Compound & Space group & Case & Method & Remark & Computed E_gap [eV] & experiment \\
\hline
AgBa2CuSb2 & P-6m2 & 1 + 1 superlattice & revPBE0 & - & 1.16 & - \\
AlBiHRb & R3m & - & TASK & - & 1.97 & - \\
Ni4Pt & I4/m & - & MS-B86bl & - & 0.00 & - \\
VGe2 & I4/mmm & - & optPBE-vdW & - & 0.00 & - \\
AlCu2GaO4 & P-3m1 & 1 + 1 superlattice & MGGAC & - & 1.75 & CuAl0.5Ga0.5O2 (alloy, R-3m): band gap 2.84 eV (optical absorption) \\
RbKO2 & Aem2 & 1 + 1 superlattice & WC & - & 2.53 & - \\
Al5Co3GeRu3 & Cmmm & 2 + 2 superlattice & v2-sregTM & - & 0.00 & - \\
ClIn & Fm-3m & - & TASK & - & 2.58 & - \\
AgAuTi2 & P2/m & 4 + 4 superlattice & HISS & - & 0.00 & - \\
Ca2O3V & P-3m1 & - & r2SCAN & not the ground state & 0.66 & - \\
AgAlCuGaSe2Te2 & P2 & 2 + 2 superlattice & HSE06 & - & 1.56 & - \\
CaAsH & R3m & - & BLYP & - & 0.66 & - \\
K2O6TiZr & P2/m & 2 + 2 superlattice & LDA & - & 1.56 & - \\
O2Pb3Sn2Sr3 & R-3m & 1 + 1 superlattice & HISS & - & 0.00 & - \\
NaSrHgBi & F-43m & - & HSEsol & - & 0.56 & - \\
AsInSeZn & R3m & - & GW (G0W0 from HSE06) & - & 1.26 & - \\
F2MgP2Sr2Zn & P2_1/m & 2 + 2 superlattice & r2SCAN & - & 1.94 & - \\
GeLaRu & P4/nmm & - & HSE06 & - & 0.00 & - \\
In2Sn3Sr2 & C2/m & - & rMS-RPBEl & - & 0.00 & - \\
AlB4In & Pmmm & 1 + 1 superlattice & HSE06 & - & 0.00 & - \\
AlNaTe2 & P-3m1 & - & HSE06 & - & 1.27 & - \\
Cd4SeTe3 & P3m1 & - & HSE06 & - & 1.20 & - \\
NiPtTi6 & Pm-3 & 1 + 1 superlattice & HSE06 & - & 0.00 & - \\
Nb3Sb & Pm-3n & - & HSE06 & - & 0.00 & band gap 0 eV (A15, a metal, no gap) \\